Calculated properties

TiTa₂NbN₄ (P2/m), at 1.5 GPa / PBE / atomic volume: 10.4 Å^3/atom
β-cristobalite SiO2 (I-42d), at 7.5 GPa / PBE / volumetric strain: -21.12 %
ordered Sc₀.₅Al₀.₅N (P3m1) / GW (G0W0@LDA) / calculated direct band gap: 4.464 eV
B2 NiMn, on the lattice of NiTi / r2SCAN / electronic DOS in a window of about ±0.2 eV centered on the Fermi energy: 0.453 states/eV per atom / mean Fermi velocity ⟨v_F⟩: 4.546 10⁵ m/s / spin polarization ratio near the Fermi energy: -27.02 % / largest local magnetic moment (spin contribution): 3.919 μ_B
NiSi₃P₄ (I4̄2m) / LDA / atomic volume: 17.0 Å^3/atom [expt.: volume 17.22 Å³/atom (diffraction)]
ZrCuPb2 (P4/nmm), +3.6% biaxial strain in the (001) plane / MACE-MPA-0 (machine-learned potential) / E_strained − E_unstrained: 16.74 meV/atom / mean in-plane stress σ_∥ (positive = tensile): 3.142 GPa
lithium indium diselenide (LiInSe₂) (Pna2₁) / PBEsol / ΔH_f: -0.84 eV/atom
CsZnAs₃O₆ (R3) / MACE-MPA-0 (machine-learned potential) (remark: without LO-TO splitting) / ω_max(Γ): 777 cm^-1
ordered In₀.₅Al₁.₅O₃ (R3̄), R-3 order with 50% unlike pairs / LDA / average electron effective mass: 0.35 m_e
NiAs-type molybdenum mononitride / PBE / electronic DOS in a window of about ±0.2 eV centered on the Fermi energy: 0.488 states/eV per atom / mean Fermi velocity ⟨v_F⟩: 6.832 10⁵ m/s
tetragonal lead titanate / PBEsol / lowest optical phonon frequency at Γ (imaginary shown as negative): 89.05 cm^-1 / mean electronic dielectric constant ε_∞: 7.197 / mean long-wavelength refractive index: 2.683 / birefringence (n_e − n_o): -0.110 [expt.: electronic permittivity 6.25, refractive index 2.6977 (at 589 nm)]
AlB2N3 (Imm2), +2.25% shear strain between [010] and [001] / WC / average electron effective mass: 0.40 m_e
lanthanum ditelluride (LaTe₂) (Pmmn) / LDA / calculated band gap E_g: 0.00 eV
ordered Sn₀.₂₅Ge₀.₇₅O₂ (C2/m), +1% biaxial strain in the (001) plane / rigid-ion Morse (force field) / E_strained − E_unstrained: 2.831 meV/atom / mean in-plane stress σ_∥ (positive = tensile): 4.504 GPa
Al₂InGa₃As₆ (P31m) / r2SCAN / calculated band gap E_g: 0.90 eV
Mg₁₀GeBi (C2), +2.4% biaxial strain in the (001) plane / PBE / atomic volume: 23.4 Å^3/atom
CsCl-type RbI (Pm-3m) / SevenNet-l3i5+D3(BJ) (machine-learned potential) / atomic volume: 42.2 Å^3/atom [expt.: RbI (Fm-3m): volume 49.21 Å³/atom (diffraction)]
Hf2WTiO8 (C2/m) / PBEsol (remark: doubtful) / electronic DOS in a window of about ±0.4 eV centered on the Fermi energy: 0.525 states/eV per atom
ordered HfGe₀.₇₅Sn₀.₂₅ (R3m) / PBE / atomic volume: 21.4 Å^3/atom
In6NP5 (C222) / GFN1-xTB (tight binding) / bulk elastic modulus: 67 GPa
Ge2CO6 (C2), on the lattice of Si2CO6 / PBEsol / nearest-neighbor distance averaged over all atoms: 1.538 Å / average nearest-neighbor distance at the 4-coordinate Ge site: 1.748 Å
cubic perovskite RbMnF3 (Pm-3m), +3% uniaxial strain along [110] / PBE / net magnetic moment μ: 0.00 Bohr magnetons per atom
Cu2In2S3Se (C2), -1.5% biaxial strain in the (001) plane / PBEsol / atomic volume: 21.3 Å^3/atom
Ba₃ZrSn₂O₉ (Cmmm) / SevenNet-0 (machine-learned potential) / shear modulus (VRH average): 83.56 GPa / Young's modulus E in the Hill approximation: 209.7 GPa / ν (Hill average): 0.255 / polycrystalline longitudinal elastic wave velocity v_l: 6.223 km/s / aggregate shear-wave velocity V_S: 3.570 km/s / elastic Debye temperature θ_D: 479.4 K